At the DFT (LDA) level, Ba2CaTe3 [P-3m1, #164] (remark: without LO-TO splitting) shows a highest Γ-point phonon frequency of 190 1/cm.
According to DFT-HSE06, ZnGe2O5 [C2/c, #15] has a calculated band gap of 3.92 eV.
According to DFT-r2SCAN, zircon-type LuVO4 (biaxially strained by +2.4% in the (001) plane) has a V/N of 13.2 Å³ per atom. In experiments on unstrained LuVO4 (I41/amd), the volume is 12.80 Å³/atom (298 K, diffraction).
According to r²SCAN+SOC, V7Ru [Im-3m, #229] has a calculated band gap of 0.00 eV.
According to AM05, PtAu5 [Cmmm, #65] has a density of states within about 0.2 eV of the Fermi energy of 0.327 states/eV per atom.
According to DFT-r2SCAN, ZrTiNiSi3 [Amm2, #38] (remark: without LO-TO splitting) has a highest Γ-point phonon frequency of 410 1/cm.
According to DFT (LDA), SnB2TiO6 [R-3] has a calculated band gap of 1.99 eV.
According to N12, RbNaZnO2 [I4mm, #107] has an enthalpy of formation of -1.11 eV atom⁻¹.
At the SevenNet-0 (machine-learned potential) level, Au2AgIn [I-4m2, #119] shows a bulk modulus of 102 GPa.
According to MACE-MPA-0 (machine-learned potential), Ca3LaCd4Si4 [C2/m] (remark: doubtful: it relaxed to a cell whose proportions differ from the given one's by over 8%) has an enthalpy of formation of -0.37 eV atom⁻¹.
At the DFT-r2SCAN level, La2RhAuC [P4/mmm, #123] shows a lattice parameter a of 5.356 Å, a length of lattice vector c of 3.873 Å, a theoretical density of 8.815 g/cm³ and a nearest-neighbor distance averaged over all atoms of 2.507 Å.
At the r²SCAN+SOC level, KTlI2 [R3m, #160] shows a V/N of 44.4 Å³ per atom.